First-principles data

Task: estimate the PBE+D3(BJ) result for the (10-10) surface plane of Ge3 Si1 (space group #186) (3.4-Å-thick slab passivated with hydrogen).
Answer: valence band maximum below the vacuum level 4.84 eV

Task: estimate the BLYP result for the (010) surface of HfZrO4 (space group Pc) (10.1 Å film).
Answer: valence band maximum below the vacuum level 6.92 eV

Q: What does rSCAN give for the (0001) surface plane of epsilon-indium sulfide (film 11.7 angstroms in thickness)?
A: The valence band maximum below the vacuum level is 7.18 eV.

Task: estimate the DFT-PBE result for the (001) surface plane of SnSe2 (tin diselenide) (space group #227) (film 5.5 angstroms in thickness).
Answer: valence band maximum below the vacuum level 5.52 eV

Task: estimate the r²SCAN+rVV10 result for a nanosheet of epsilon-gallium selenide (3 layers thick).
Answer: valence band maximum below the vacuum level 5.57 eV
As measured, GaSe (P-6m2) has an ionisation energy of 5.4 eV (ultraviolet photoemission in ultrahigh vacuum).

Q: What does PBE+D3(BJ) give for the (100) surface of Al5P4As (space group Imm2) (5.8 Å film)?
A: The valence band maximum below the vacuum level is 5.49 eV.

Q: What does r²SCAN+rVV10 give for the (110) surface plane of diamond (carbon) (8.8-Å-thick slab passivated with hydrogen)?
A: The valence band maximum below the vacuum level is 3.19 eV.

Q: What does optB88-vdW give for a nanosheet of S4 Se2 W3 (space group #8) (1-layer slab) (remark: doubtful)?
A: The valence band maximum below the vacuum level is 5.45 eV.